First-principles data

orthorhombic lutetium chromite (Pnma, No. 62), compare: elements
functional: LDA
volume in LDA: 10.04 Å³ per atom
formation energy in LDA: -3.071 eV per atom
largest moment on an atom in LDA: 2.10 μB

hexagonal YTiB4 (P6/mmm, No. 191), compare: mixture
functional: LDA
volume in LDA: 9.72 Å³ per atom
formation energy in LDA: -0.873 eV per atom

triclinic Ba3Ge7S17 (P1, No. 1), compare: mixture
functional: LDA
volume in LDA: 22.44 Å³ per atom
formation energy in LDA: -0.781 eV per atom

orthorhombic Au4BrCl3 (Pmm2, No. 25), compare: mixture
functional: LDA
volume in LDA: 23.89 Å³ per atom
formation energy in LDA: -0.192 eV per atom

cubic TmPd2Sb (Fm-3m, No. 225), compare: mixture
functional: LDA
remark: 4f levels left out
volume in LDA: 17.90 Å³ per atom
formation energy in LDA: -0.902 eV per atom

Cs3NiCl5 (I4/mcm), compare: mixture
functional: LDA
volume in LDA: 30.21 Å³ per atom
formation energy in LDA: -1.668 eV per atom

rhombohedral PmSmN2 (R-3m, No. 166), compare: mixture
functional: LDA
remark: 4f levels left out
volume in LDA: 15.60 Å³ per atom
formation energy in LDA: -1.733 eV per atom

hexagonal Ti2ZnN (P6_3/mmc, No. 194), compare: structure
functional: LDA
volume in LDA: 12.39 Å³ per atom
formation energy in LDA: -1.248 eV per atom

ScNi2Ga (Fm-3m), compare: mixture
functional: LDA
volume in LDA: 12.76 Å³ per atom
formation energy in LDA: -0.629 eV per atom
experimental value: volume = 13.67 Å³/atom (diffraction)

hexagonal ThOs3B2 (P6/mmm, No. 191), compare: mixture
functional: LDA
volume in LDA: 13.33 Å³ per atom
formation energy in LDA: -0.361 eV per atom

ZrPd2Zn (Fm-3m), compare: structure
functional: LDA
volume in LDA: 15.52 Å³ per atom
formation energy in LDA: -0.665 eV per atom

cubic Cu2ZnO4 (Fd-3m, No. 227), compare: mixture
functional: LDA
volume in LDA: 9.74 Å³ per atom
formation energy in LDA: -0.926 eV per atom
largest moment on an atom in LDA: 0.67 μB